{"compound": "hexagonal Ga2PSe", "space_group": "P6_3/mmc, no. 194", "method": "r2SCAN+rVV10", "calculated direct gap E_g^dir [eV]": 1.15}
{"compound": "cubic Ba4Zn4Sn19", "space_group": "I-43m, no. 217", "method": "HSE06", "calculated direct gap E_g^dir [eV]": 0.43}
{"compound": "hexagonal NaGaSnP2", "space_group": "P6_3mc, no. 186", "method": "HSE06", "calculated direct gap E_g^dir [eV]": 1.78}
{"compound": "TiGeO4", "space_group": "I41md", "method": "HSE06", "calculated direct gap E_g^dir [eV]": 3.20, "calculated E_gap with SO coupling [eV]": 3.20, "calculated density [g/cc]": 5.21, "decomposition energy (negative if stable) [meV/atom]": 58}
{"compound": "PbLaBi3Si3O13", "space_group": "P63", "method": "HSE06", "calculated direct gap E_g^dir [eV]": 5.10}
{"compound": "monoclinic AgBiO2", "space_group": "C2/c, no. 15", "method": "r2SCANh", "calculated direct gap E_g^dir [eV]": 2.02, "calculated density [g/cc]": 8.03, "decomposition energy (negative if stable) [meV/atom]": 65}
{"compound": "orthorhombic Cs4Zn2SnGeTe8", "space_group": "F222, no. 22", "method": "HSE06", "calculated direct gap E_g^dir [eV]": 1.67, "calculated E_gap with SO coupling [eV]": 1.41}
{"compound": "monoclinic aluminum oxyhydroxide (AlO(OH))", "space_group": "P2_1/m, no. 11", "method": "r²SCAN", "calculated direct gap E_g^dir [eV]": 6.68}
{"compound": "monoclinic NbSbO5", "space_group": "C2, no. 5", "method": "HSE06", "calculated direct gap E_g^dir [eV]": 4.26, "calculated E_gap with SO coupling [eV]": 4.26, "calculated density [g/cc]": 5.95, "decomposition energy (negative if stable) [meV/atom]": 16}
{"compound": "PbTiO3", "space_group": "R3m", "method": "HSE06", "calculated direct gap E_g^dir [eV]": 3.65, "calculated E_gap with SO coupling [eV]": 3.52, "calculated density [g/cc]": 8.06, "decomposition energy (negative if stable) [meV/atom]": 26, "observed": "PbTiO3 (macedonite, tetragonal, P4mm): density = 7.82 g/cm³ (natural mineral)"}
{"compound": "CuCdZnAlTe4", "space_group": "I-4", "method": "r²SCAN", "calculated direct gap E_g^dir [eV]": 1.23}
{"compound": "Sr3Al2Si3O12", "space_group": "Ia-3d", "method": "r2SCAN0", "calculated direct gap E_g^dir [eV]": 7.61, "calculated E_gap with SO coupling [eV]": 7.60, "calculated density [g/cc]": 4.46, "decomposition energy (negative if stable) [meV/atom]": 85}
{"compound": "hexagonal YAlO3", "space_group": "P63/mmc", "method": "HSE06", "calculated direct gap E_g^dir [eV]": 5.70}
{"compound": "rhombohedral CuNbO3", "space_group": "R3c, no. 161", "method": "r2SCAN+U", "calculated direct gap E_g^dir [eV]": 1.56, "observed": "CuNbO3 (C2/m): smallest direct gap = 2.09 eV (powder, diffuse reflectance)"}
{"compound": "monoclinic Mg3Pd(OH)6Cl2", "space_group": "C2/m, no. 12", "method": "HSE06", "calculated direct gap E_g^dir [eV]": 3.65, "calculated E_gap with SO coupling [eV]": 3.58}
{"compound": "orthorhombic InSbOS2", "space_group": "Pnma, no. 62", "method": "HSE06", "calculated direct gap E_g^dir [eV]": 1.74}
{"compound": "orthorhombic LaYAl2O6", "space_group": "Pmn2_1, no. 31", "method": "HSE06", "calculated direct gap E_g^dir [eV]": 6.37, "calculated density [g/cc]": 5.95, "decomposition energy (negative if stable) [meV/atom]": 28}
{"compound": "rhombohedral GdLuO3", "space_group": "R-3, no. 148", "method": "HSE06", "calculated direct gap E_g^dir [eV]": 5.84, "calculated E_gap with SO coupling [eV]": 5.59, "calculated density [g/cc]": 8.71, "decomposition energy (negative if stable) [meV/atom]": 54}
{"compound": "orthorhombic PbSc2Te3Se", "space_group": "Pnma, no. 62", "method": "r²SCAN", "calculated direct gap E_g^dir [eV]": 1.00}
{"compound": "Zn3Ge2Te5", "space_group": "R3m", "method": "HSE06", "calculated direct gap E_g^dir [eV]": 1.28, "calculated E_gap with SO coupling [eV]": 1.05}
{"compound": "hexagonal NaTaSe2", "space_group": "P6_3/mmc, no. 194", "method": "HSE06", "calculated direct gap E_g^dir [eV]": 1.66, "calculated E_gap with SO coupling [eV]": 0.87}
{"compound": "cubic Tl2PdSe2", "space_group": "Pm-3m, no. 221", "method": "HSE06", "calculated direct gap E_g^dir [eV]": 0.72, "calculated density [g/cc]": 7.94, "decomposition energy (negative if stable) [meV/atom]": 92}
{"compound": "BeB2S4", "space_group": "I-4", "method": "HSE06", "calculated direct gap E_g^dir [eV]": 3.29}
{"compound": "Se2O5", "space_group": "P21/c", "method": "HSE06+D3", "calculated direct gap E_g^dir [eV]": 4.78, "calculated density [g/cc]": 3.72, "decomposition energy (negative if stable) [meV/atom]": 83}
{"compound": "tetragonal Sc2O2Te", "space_group": "I4/mmm, no. 139", "method": "HSE06", "calculated direct gap E_g^dir [eV]": 2.49}
{"compound": "tetragonal RbAuAl2Te4", "space_group": "I4_1/acd, no. 142", "method": "HSE06", "calculated direct gap E_g^dir [eV]": 2.27}
{"compound": "orthorhombic NaGa3(N3)N3", "space_group": "Pmn2_1, no. 31", "method": "HSE06", "calculated direct gap E_g^dir [eV]": 3.31}
{"compound": "hexagonal MnTcN", "space_group": "P6_3mc, no. 186", "method": "HSE06", "calculated direct gap E_g^dir [eV]": 0.53}
{"compound": "trigonal GdAu3O6", "space_group": "P31m, no. 157", "method": "HSE06", "calculated direct gap E_g^dir [eV]": 3.60, "calculated E_gap with SO coupling [eV]": 3.21, "calculated density [g/cc]": 10.44, "decomposition energy (negative if stable) [meV/atom]": -18}
{"compound": "tetragonal Cu2MgSiTe4", "space_group": "I-42m, no. 121", "method": "HSE06", "calculated direct gap E_g^dir [eV]": 1.65}
{"compound": "trigonal YSi3O", "space_group": "P-3m1, no. 164", "method": "HSE06", "calculated direct gap E_g^dir [eV]": 1.97}
{"compound": "trigonal potassium indium tungstate (KInW2O8)", "space_group": "P-3m1, no. 164", "method": "HSE06", "calculated direct gap E_g^dir [eV]": 6.33}